DFT results

When BrC₃N [P2₁/m, no. 11] is calculated with r²SCAN+D3(BJ) (remark: doubtful: it relaxed to a cell whose proportions differ from the given one's by over 8%), the ΔEf is 0.68 eV atom⁻¹.
We ran DFT (PBEsol) on Al₆As₅GaSb₂ [R3m, no. 160] and found that its ΔEf is -0.30 eV atom⁻¹.
When Ga₂PtS₄ [C2/m, no. 12] is calculated with rVV10 (remark: doubtful: a missing or small moment may come from starting with too little spin, or none), the ΔEf is -0.54 eV atom⁻¹.
When copper germanium sulphide [Cmc2₁, no. 36] is calculated with vdW-DF (remark: doubtful: it includes the strain energy of another functional's geometry), the ΔEf is -0.31 eV atom⁻¹. When Cu2GeS3 (Cc) is measured, the formation enthalpy is -213.7 kJ/mol, or -0.3691 eV/atom (298 K, EMF with Cu4RbCl3I2 solid electrolyte).
When Ge₂NbTa₂Zr [I4mm, no. 107] is calculated with DFT (LDA) (remark: doubtful: it includes the strain energy of another functional's geometry), the ΔEf is -0.53 eV atom⁻¹.
We ran DFT (r2SCAN) on In₄P₄SZn [R3m, no. 160] and found that its ΔEf is -0.46 eV atom⁻¹.
When CHfN₃Ta₃ [Pm3̄m, no. 221] is calculated with hybrid DFT (HSE06) (remark: doubtful: it includes the strain energy of another functional's geometry), the ΔEf is -1.14 eV atom⁻¹.
When cubic antiperovskite AuCa₃N is calculated with hybrid DFT (HSE06), the ΔEf is -0.70 eV atom⁻¹.
We ran vdW-DF3-opt2 on Pb₂SSe₂Zn [Imm2, no. 44] (remark: doubtful: it includes the strain energy of another functional's geometry) and found that its ΔEf is -0.50 eV atom⁻¹.
We ran DFT (PBEsol) on Ta2CoIr3 [R-3m] and found that its ΔEf is -0.29 eV atom⁻¹.
We ran rSCAN on ordered SrS₀.₅Se₀.₅ [R3m, no. 160] (remark: doubtful: it includes the strain energy of another functional's geometry) and found that its ΔEf is -2.31 eV atom⁻¹.
When Ge₂Ta₃Zr [Fmm2, no. 42] is calculated with DFT (PBEsol), the ΔEf is -0.45 eV atom⁻¹.
When LaMo2Si2N [I4/mmm] is calculated with hybrid DFT (HSE06), the ΔEf is -0.63 eV atom⁻¹.
We ran hybrid DFT (HSE06) on AuTi₃ [P4/mmm, no. 123] and found that its ΔEf is -0.23 eV atom⁻¹.
When FeBe3 [P4/mmm] is calculated with hybrid DFT (HSE06) (remark: not the ground state; doubtful: it relaxed to a cell whose proportions differ from the given one's by over 8%), the ΔEf is -0.04 eV atom⁻¹.
We ran PET-OMat-S (machine-learned potential) on Cu₂PtTi [Cmmm, no. 65] and found that its ΔEf is -0.20 eV atom⁻¹.